TiMo3Fe8 (space group P3m1); r2SCAN (remark: doubtful: it includes the strain energy of another functional's geometry); ΔHf 0.37 eV atom⁻¹
Li₂H₂SeO₅ (space group P2₁, No. 4); MACE-MPA-0 (machine-learned potential); average volume per atom 12.0 Å³/atom; vs experiment: volume = 11.30 Å³/atom (293 K, diffraction)
AlZnMn₂ (space group P4/mmm, No. 123); PBE; DOS within ~0.2 eV of EF 0.710 states/eV per atom; ⟨vF⟩ 3.662 10⁵ m/s; degree of spin polarisation around EF -50.92 %; largest single-site spin moment (m_max) 2.646 μ_B
Nb₂Zr (space group Fmmm, No. 69), (010) facet, 9.9 Å thick layer; PBE; work function Φ 4.28 eV
Li2Mg3As2S (space group P4/mmm), Si substituting for As, 1 in 8; PBE; DOS within ~0.4 eV of EF 0.214 states/eV per atom
titanium orthosilicate (space group C2, No. 5), substitutional gallium impurity at the silicon site, substituted fraction x = 1/6; r2SCAN (remark: doubtful); total spin magnetic moment of the cell 0.999 μ_B
BiSc2SbSe2Te4, sheet; LDA (remark: doubtful: it includes the strain energy of another functional's geometry); ΔHf -0.71 eV atom⁻¹
TiZrSr₂O₆ (space group I4/m, No. 87), (100) facet, 11.2 Å thick layer; PET-MAD-S 1.6 (machine-learned potential); surface formation energy 1.20 J/m^2
LaPd2Ge2 (space group I4/mmm), neutral Pd vacancy, 25-atom cell; PBE; DOS within ~0.4 eV of EF 0.608 states/eV per atom
CSi₃ (space group P3m1, No. 156), (11-20) facet, 6.8 Å thick layer; optB88-vdW; surface formation energy 0.89 J/m^2
Al₄GaP₄As (space group Cm, No. 8), substitutional sulfur impurity at the phosphorus site (site 2 of 4), substituted fraction x = 1/12; PET-OMAD-S (machine-learned potential); energy of substitution -0.66 eV
HfZrGeTiO₈ (space group I-4, No. 82); PBE; conduction-band effective mass 2.38 m0
quartz-type germanium dioxide, (0001) facet, 11.3 Å thick layer; LDA; ionisation energy 8.52 eV
Co₂Fe₃Ti (space group Cmmm, No. 65), (100) facet, 4.0 Å thick layer; PBE (remark: doubtful); DOS within ~0.2 eV of EF 1.018 states/eV per atom; degree of spin polarisation around EF -47.53 %; largest single-site spin moment (m_max) 2.616 μ_B
CuPt-type Ga₂AsSb, substitutional sulfur impurity at the arsenic site, substituted fraction x = 1/7; PBEsol; a-axis lattice constant 4.194 Å; c 20.30 Å; mean distance between the dopant and its 4 nearest neighbours 2.518 Å; per-atom volume change ΔV/V0 0.480 %
TiZrCN (space group R3m); PBEsol; DOS within ~0.4 eV of EF 0.325 states/eV per atom
Zn₂CdSe₃ (space group Imm2, No. 44), (010) facet, 12.5 Å thick layer; PBE; electron affinity χ 4.35 eV
dhcp cobalt, (0001) facet, 9.9 Å thick layer; PBEsol; work function Φ 5.22 eV; vs experiment: Co (hcp, P63/mmc): work function = 5.1 eV ((0001) face, 300 K, photoemission)
Al₁₂Mo₂NbTa (space group Pmmm, No. 47); PBEsol; ΔHf -0.32 eV atom⁻¹
pentatantalum trisilicide (space group Fmmm, No. 69); PBEsol; DOS within ~0.4 eV of EF 0.350 states/eV per atom
Fe₃Mn (space group P-6m2, No. 187), (11-20) facet, 4.9 Å thick layer; SevenNet-0 (machine-learned potential); surface formation energy 2.21 J/m^2
fluorite-type Ga₂Au, (111) facet, 10.5 Å thick layer; PET-OMAD-S (machine-learned potential); surface formation energy 0.64 J/m^2
RuTiO₄ (space group Cmmm, No. 65); r2SCAN; average volume per atom 10.6 Å³/atom
Al₃N₂As (space group P3m1, No. 156), (11-20) facet, 6.5 Å thick layer; PBEsol; computed direct band gap 0.482 eV